{"formula": "Y2Sc2Ge2N", "sg": "I4/mmm", "xc": "BEEF-vdW", "volume [Å³ per atom]": 20}
{"formula": "Mg1 S1 Se1 Zn1", "sg": "Pmm2, no. 25", "case": "+1% biaxial strain in the (001) plane", "xc": "DFT (r2SCAN)", "volume [Å³ per atom]": 23}
{"formula": "Ga2CrN3", "sg": "C2/m", "xc": "PET-OMat-S (machine-learned potential)", "volume [Å³ per atom]": 10}
{"formula": "Au1 Ca2 Pd1", "sg": "P4/mmm, no. 123", "xc": "DFT (PBEsol)", "volume [Å³ per atom]": 22}
{"formula": "TiSn2Se6", "sg": "P-31m", "xc": "HSE06+D3(BJ)", "volume [Å³ per atom]": 24}
{"formula": "CuInAl3GaO8", "sg": "R3m", "case": "-0.5% biaxial strain in the (0001) plane", "xc": "PET-MAD-S 1.6 (machine-learned potential)", "volume [Å³ per atom]": 10}
{"formula": "Mg3ZnO4", "sg": "Pmm2", "case": "-1.5% biaxial strain in the (001) plane", "xc": "PET-OMat-S (machine-learned potential)", "volume [Å³ per atom]": 11}
{"formula": "SrCO3", "sg": "R3m", "case": "+2% uniaxial strain along [1-100]", "xc": "DFT (r2SCAN)", "volume [Å³ per atom]": 13, "measured": "unstrained SrCO3 (Pnma): volume = 12.84 Å³/atom (diffraction)"}
{"formula": "Ga1 Ta1 V2", "sg": "P4/mmm, no. 123", "xc": "MS-PBEl", "volume [Å³ per atom]": 15}
{"formula": "Cl1 I1 Tl2", "sg": "Pm, no. 6", "xc": "DFT-LDA", "volume [Å³ per atom]": 32}
{"formula": "Cu1 Mo1 V2", "sg": "Fm-3m, no. 225", "xc": "DFT (r2SCAN)", "volume [Å³ per atom]": 13}
{"formula": "InSbO4", "sg": "F-43m", "xc": "vdW-DF2", "volume [Å³ per atom]": 32}
{"formula": "Al5 Cu1 Rh4", "sg": "P-6m2, no. 187", "xc": "DFT (r2SCAN)", "volume [Å³ per atom]": 14}
{"formula": "K2CdCl2Br2", "sg": "I4/mmm", "xc": "PBE0", "volume [Å³ per atom]": 32}
{"formula": "InAl3P4", "sg": "R3m", "xc": "DFT (r2SCAN)", "volume [Å³ per atom]": 22}
{"formula": "Hf1 Mo2 Ti1", "sg": "Fm-3m, no. 225", "xc": "SCAN", "volume [Å³ per atom]": 17}
{"formula": "Al1 Mg2 Zn3", "sg": "R-3m, no. 166", "xc": "hybrid DFT (HSE06)", "volume [Å³ per atom]": 17}
{"formula": "Ge3 Nb4 Ni4 Si1", "sg": "I4mm, no. 107", "xc": "hybrid DFT (HSE06)", "volume [Å³ per atom]": 14}
{"formula": "Nb1 Ti3 Zn2", "sg": "P4/mmm, no. 123", "xc": "PET-OMat-S (machine-learned potential)", "volume [Å³ per atom]": 16}
{"formula": "MgWF6", "sg": "Fm-3m", "xc": "MS-PBEl", "volume [Å³ per atom]": 16}
{"formula": "Mo2 Nb2 W1", "sg": "I4/mmm, no. 139", "xc": "DFT (r2SCAN)", "volume [Å³ per atom]": 17}
{"formula": "Mo2GaC", "sg": "R3m", "xc": "hybrid DFT (HSE06)", "volume [Å³ per atom]": 13}
{"formula": "Pd1 Pt1 Si2 Zn1", "sg": "C2, no. 5", "xc": "PET-OMat-S (machine-learned potential)", "volume [Å³ per atom]": 16}
{"formula": "As2 Au2 Cs3 K1", "sg": "Pm, no. 6", "xc": "DFT (PBEsol)", "volume [Å³ per atom]": 34}